Simulation summary

Al$_2$Ge$_3$Li$_2$O$_{12}$Si (No. 1), uniaxial strain ε = -0.8% along [100] | rigid-ion Morse (force field) | mean atomic volume 10.6 Å^3/atom
Cr$_2$K$_4$NiO$_6$ (No. 12) | r2SCAN | largest single-site spin moment (m$_{max}$) 2.770 μB
ZnS (P3m1), -2% biaxial strain in the (0001) plane | PBEsol | mean atomic volume 18.7 Å^3/atom [lab value: unstrained ZnS (4-layer polytype, P63mc): volume = 19.81 Å³/atom (diffraction)]
Sc2Ge2Te5 (P-3m1), +1.5% biaxial strain in the (0001) plane, other dimensions held | HSE06 | computed lowest direct band-gap energy E$_{dir}$ 1.102 eV